Pd2HfS6 in R-3m, start: r²SCAN, carriers: electrons; G0W0 from r2SCAN, with spin-orbit coupling where it matters, averaged at 300 K, over all directions; average electron effective mass (G0W0): 0.58 m0
WSe2 in R3m; HSE06+D3; atomic volume: 19.0 A^3/atom; vs measured: WSe2 (P63/mmc): volume = 20.26 Å³/atom (diffraction)
Pb3Mn2V2SiO12 in I41/acd; r2SCAN+U; density: 6.56 g cm⁻³; energy relative to competing phases: 14 meV atom⁻¹
Ca2NiS in Cmcm; r²SCAN; transport spin polarization (negative if minority spins dominate): 0.00 %; minimum directional plasma frequency: 0.35 eV; maximum plasma frequency over all directions: 2.82 eV; resistivity scaling figure of merit ρ_0 × λ: 48.1 10⁻¹⁶ Ω m²; ρλ along the best axis: 23.1 10⁻¹⁶ Ω m²; r.m.s. velocity on the Fermi surface: 4.14 10⁵ m/s
PbAl9P9Te2S36 in P1; r2SCAN+rVV10; calculated bandgap: 1.33 eV
Os2TiAl (110) surface in Fm-3m; r²SCAN; surface formation energy: 2.80 J/m^2
CsPr2LuI2O12 in R-3; r2SCAN0; ε_s: 8.4
LaCu2Be2C in I4/mmm; r²SCAN; density: 5.92 g cm⁻³; energy relative to competing phases: 139 meV atom⁻¹; cohesive energy E_c: 4.59 eV/atom; density of states at the Fermi level: 0.23 per eV per atom
V3(O2)F13 in C2; r2SCAN+U+rVV10; E_form: -2.53 eV/atom
Cu2CdGeTe2Se2 in C2; an independent-particle absorption spectrum (r2SCAN, shifted to HSE06's gap); calculated blueshift of the optical absorption onset from the electronic band gap: 0.08 eV; Δn at 589 nm: 0.547; refractive index at 589 nm: 3.77
Ca6GaN5 in P63/mcm, temperature: 300; Boltzmann equation in PET-MAD, on a structure that the potential relaxed and DFT didn't; isotropic average of the lattice thermal conductivity κ_l at 300 K from MLP-based BTE calculations: 3.37 W/m·K; κ_ph at 300 K along the most thermally conductive direction, from the BTE using a machine learning potential (MLP): 3.47 W/m·K; LTC in the most thermally resistive direction at 300 K from the phonon Boltzmann equation with MLIP force constants: 3.32 W/m·K; κ_L anisotropy (max/min) at 300 K from the phonon BTE with an ML potential: 1.05; average isotopically pure lattice thermal conductivity at 300 K (BTE, machine-learning potential): 3.43 W/m·K; average phonon broadening relative to mode frequency at 300 K from the BTE with a machine-learning force field: 3.31 %
AlTeBr in Pnnm; r2SCAN+rVV10; bulk modulus B: 19 GPa
CaNiCo2O6 in P63/m; Boltzmann equation in the hybrid HSE06; relative weight of the Wigner coherence term in κ_lat at 300 K (BTE with the HSE06 hybrid functional): 1.00 %; HSE06 Boltzmann-transport lattice thermal conductivity anisotropy (highest/lowest direction) at 300 K: 5.54; smallest principal value of the HSE06 BTE lattice thermal conductivity tensor at 300 K: 10.24 W/m·K; mean relative phonon linewidth at 300 K (BTE, HSE06): 0.40 %; orientation-averaged phonon thermal conductivity at 300 K calculated with the HSE06 hybrid functional: 41.2 W/m·K
MgCu4P2 in R-3m; r²SCAN; atomic volume: 13.6 A^3/atom
Ti5Be2B8 in Amm2; r²SCAN; density: 4.25 g cm⁻³; energy relative to competing phases: 29 meV atom⁻¹; cohesive energy E_c: 6.27 eV/atom; density of states at the Fermi level: 0.23 per eV per atom
Hg2ZnTe3 in Imm2; r²SCAN; atomic volume: 32.9 A^3/atom
Zn2NiO4 in P4122; r2SCAN+U; bulk modulus B: 190 GPa
Y4InN3 in P63/mmc; r²SCAN; modulus of elasticity in shear: 80 GPa; modulus of elasticity: 195 GPa
MgBeS2 in Pna21; r2SCAN+rVV10; atomic volume: 18.1 A^3/atom
Cu2Ti3Nb2O12 in P-1, spin polarisation off; HSE; calculated bandgap: 1.62 eV
V2W2O11 in C2/m; r2SCAN+U; calculated bandgap: 1.62 eV
AgSi2As3 in Cmc21; HSEsol; E_form: -0.05 eV/atom
NdAu2Al2 in P4/nmm; r²SCAN (remark: 4f moments left out); net magnetization: 0.00 μB/atom
Na3NbO4 in P2/c; r2SCAN+rVV10; E_form: -2.46 eV/atom